Calculated properties

Q: What does HSE06 give for KB$_3$O$_5$ (P2$_1$/c)?
A: The volume per atom is 12 Å^3/atom.

Task: estimate the r²SCAN0 result for chalcopyrite CuGaTe2 (I-42d).
Answer: elastic stiffness c33 81.5 GPa, elastic stiffness c44 39.0 GPa and elastic stiffness c66 38.4 GPa

Q: What does r²SCANh give for Ba$_3$P$_3$O$_{10}$Cl (Pca2$_1$) (r²SCAN-relaxed geometry)?
A: The calculated bandgap energy is 6.9 eV.

Task: estimate the r²SCANh result for fangite (Tl$_3$AsS$_4$).
Answer: calculated minimum direct energy gap 2.56 eV
Experimentally, Tl3AsS4 (Pnma) has a band gap of 1.8 eV.

Q: What does revTPSS give for pseudowollastonite-type SrSiO$_3$?
A: The a-axis length is 12.420 angstrom, the b is 7.193 angstrom, the lattice parameter c is 10.912 angstrom and the unit-cell angle β is 111.74 deg.
In experiments on it, a = 12.305, b = 7.129, c = 10.861 Å (single crystal, single-crystal diffraction, on the paper's own axes).

Q: What does PET-OMat, Reuss's bound at 300 K, on a structure that the potential relaxed and DFT didn't give for dolomite CaMg(CO3)2 (R-3)?
A: The bulk modulus B is 82 GPa.
In the lab, it shows a bulk modulus of 94.8 GPa (Voigt-Reuss-Hill average of ultrasonic constants).

Task: estimate the r2SCAN result for CdCl2-type NiI$_2$.
Answer: a-axis length 3.962 angstrom and lattice parameter c 20.430 angstrom
Measurements on it find a = 3.922, c = 19.808 Å (rhombohedral R-3m layered, 300 K, hexagonal setting, neutron diffraction).

Task: estimate the MS2 result for wurtzite BeO.
Answer: modulus of elasticity in shear (isotropic) 166 GPa, aggregate Young's modulus 399 GPa, orientation-averaged Poisson's ratio 0.205, elastic stiffness c11 461 GPa, elastic stiffness c12 124 GPa and elastic stiffness c13 89.2 GPa
In experiments on it, the shear modulus is 161.8 GPa (polycrystal, 298 K), the Young's modulus is 345 GPa, the Poisson's ratio is 0.26 (ceramic, 99.5% BeO), the C11 is 470 GPa (bromellite), the C12 is 127 GPa (bromellite) and the C13 is 88.48 GPa (single crystal).